Computed values

compound	space group	functional	energy of formation [eV/atom]	expt.
RhPb	P63/mmc	r²SCAN	-0.14	RhPb (P6/mmm): formation enthalpy -0.171 eV/atom (high-temperature direct synthesis calorimetry)